DFT results

At the PBE level, an ultrathin sheet of Sn2PtSSe5 (space group Cm) (thickness 1 layer) shows a computed min. direct gap of 1.244 eV.

At the PBE level, the (110) facet of rock salt MgSe (space group Fm-3m) (11.7 Å thick film) shows an electron affinity (EA) of 3.82 eV.

At the PBE level, the (001) facet of osbornite (TiN) (6.4 Å thick film) shows a mean nearest-neighbour distance of 2.062 Å, a film thickness (nucleus to nucleus) of 4.393 Å and a min. internuclear distance of 1.993 Å.

At the r2SCAN+D3(BJ) level, an ultrathin sheet of SnPtS2Se2 (space group P2/m) (number of layers: 2) shows a computed min. direct gap of 1.475 eV.

According to LDA, the (11-20) facet of Si2CGe (space group P3m1) (5.1 Å thick film) (remark: doubtful: it includes the strain energy of another functional's geometry) has a surface energy of 0.82 J/m^2.

At the PET-MAD-S 1.6 (machine-learned potential) level, HP3-SiS2 shows an atomic volume of 22.4 Å3/atom. Experimentally, it has a volume of 21.34 Å³/atom (diffraction).

According to rev-vdW-DF2, a sheet of TiPt2S2Se4 (space group Cm) (2 layers) (remark: doubtful) has an electron affinity (EA) of 5.34 eV.

According to r2SCAN, a Ge dopant on a Sb site (Ge_Sb) (next to 4 Al) in ordered Ga0.25Al0.75P0.25Sb0.5As0.25 (space group Pm) (1 out of 8) (remark: doubtful) has a ΔE_sub of 0.97 eV.

At the PBEsol level, the (11-20) facet of RuIr (space group P-6m2) (6.8 Å thick film) shows a DOS within ~0.2 eV of EF of 1.433 states/eV per atom.

At the r2SCAN level, a neutral In interstitial in CuIn2O4 (space group Fd-3m) (28-atom cell, from the pure elements) (remark: doubtful: it includes the strain energy of another functional's geometry) shows a formation enthalpy of -2.76 eV.

According to HSE06, neutral S on the W site (S_W) in a sheet of WS2 (simulation box of 36 atoms) has a computed highest occupied to lowest unoccupied eigenvalue gap of 0.874 eV.

At the AM05 level, gamma-Y2Si2O7 (space group P21/c) (remark: doubtful: it includes the strain energy of another functional's geometry) shows a formation energy of -3.23 eV per atom.

According to PBEsol, β-Sn-type InSb ((001) biaxial strain, ε∥ = -0.8%) has a lattice parameter along the a axis of 5.763 Å and a lattice constant c of 3.178 Å.

According to r2SCAN+rVV10, a Sn substitutional (Sn_Cd) in hcp Cd (+2% biaxial strain in the (0001) plane, 1/36 doping) has a DOS within ~0.4 eV of EF of 0.351 states/eV per atom.

According to r2SCAN, the (100) facet of TaTe4 (space group P4/mcc) (19.9 Å thick film) has a computed Eg of 0.00 eV. When bulk TaTe4 (P4/mcc) is measured, the band gap is 0 eV (metallic, no gap).

According to PBE, Sn2Si2Ge3C (space group Cm) has an atomic volume of 22.1 Å3/atom.

At the r2SCAN level, a neutral vacant Y site (Va_Y) in wakefieldite (YVO4) (simulation box of 36 atoms) shows a computed maximum gap around the Fermi energy of 2.877 eV and a computed highest occupied to lowest unoccupied eigenvalue gap of 0.000 eV. Measurements on undoped YVO4 (I41/amd) find a band gap of 3.8 eV.

According to PBEsol, a N dopant on an O site (N_O) (site 5 of 5) in In2GeSiO7 (space group Cm) (1 out of 21) has a total magnetic moment per cell of 1 μ_B and a maximum local spin moment of 0.539 μ_B.

At the r2SCAN level, SrCu2N2 (space group P2/m) shows a lowest optical phonon frequency at Γ (imaginary shown as negative) of 71.41 1/cm.

At the EAM (force field) level, AgCuAl (space group P3m1) shows a lowest optical phonon frequency at Γ (imaginary shown as negative) of 77.66 1/cm.

At the PBE level, the (001) facet of galena (PbS) (12.1 Å thick film) shows a computed min. direct gap of 1.366 eV. In the lab, bulk PbS (rocksalt, Fm-3m) shows a smallest direct gap of 0.41 eV (300 K).

According to PBE, the (110) facet of ordered Hf0.25Ti0.75 (space group P4/mmm) (10.6 Å thick film) has a DOS within ~0.2 eV of EF of 1.942 states/eV per atom.

According to PBEsol, the (010) facet of TiMo3N2 (space group Imm2) (8.4 Å thick film) has a WF of 3.94 eV.

According to r2SCAN, the (010) facet of SrSO3 (space group P21/m) (13.1 Å thick film) has an electron affinity (EA) of 1.53 eV.

According to PBEsol, Mg2Sn2As3 (space group R3m) (remark: doubtful: it includes the strain energy of another functional's geometry) has a formation energy of -0.24 eV per atom.

According to PBEsol, the (001) facet of RuPt4 (space group Immm) (6.9 Å thick film) has a surface energy of 2.12 J/m^2.

According to PBE+D3(BJ), 2H-PbI2 has a lattice parameter along the a axis of 4.559 Å, a lattice constant c of 6.970 Å, a mass per unit volume of 6.101 g/cm^3, a mean nearest-neighbour distance of 3.240 Å and an avg. distance from Pb to its 6 NNs of 3.240 Å. Measurements on it find a = 4.56 Å (CdI2 type) and a density of 6.2 g/cm³ (hexagonal, layered).

According to PBE, the (10-10) surface of ZrN (space group P63/mmc) (8.2 Å film) (remark: doubtful: it includes the strain energy of another functional's geometry) has a surface energy of 1.52 J/m^2.

At the HSE06 level, the (11-20) surface of MgHgZnTe3 (space group P3m1) (9.0 Å film) shows an electron affinity (EA) of 3.57 eV.

At the PBE level, the (11-20) facet of ordered InP0.5As0.5 (space group R3m) (8.6 Å thick film) shows a valence band maximum below the vacuum level of 5.06 eV.

According to PBE, a neutral vacant Nb site (Vac_Nb) (site 1 of 4) in TiNb2AlC2 (space group P3m1) (simulation box of 48 atoms) has a DOS within ~0.4 eV of EF of 0.355 states/eV per atom.

According to LDA, the (10-10) surface of Hf2CH (space group R-3m) (4.7 Å film) (remark: doubtful: it includes the strain energy of another functional's geometry) has a surface energy of 2.74 J/m^2.